When monoclinic Cd2HgMgS4 [Cm] is calculated with r²SCAN, the volume is 24.9 Å³/atom.

When monoclinic Sn2Ge6S4TeSe3 [Cm] is calculated with PET-OMat-S (machine-learned potential), the volume is 24.3 Å³/atom.

When tetragonal Yb2H2BrCl [P4mm] is calculated with PBEsol, the volume is 16.8 Å³/atom.

We ran r²SCAN on hexagonal PdLaP [P6_3/mmc] and found that its volume is 21.1 Å³/atom.

We ran PET-OMat-S (machine-learned potential) on tetragonal NiCo2 [I4/mmm] and found that its volume is 10.8 Å³/atom.

When BN (P63/mmc) is measured, the volume is 9.04 Å³/atom (diffraction). We ran r2SCAN+rVV10 on h-BN [P63/mmc] and found that its volume is 8.8 Å³/atom.

When hexagonal In3Ir2Ti3 [P-62m] is calculated with r²SCAN, the volume is 17.7 Å³/atom.

When tetragonal PdFe2B2 [P4/mbm] is calculated with HSE06, the volume is 10.0 Å³/atom.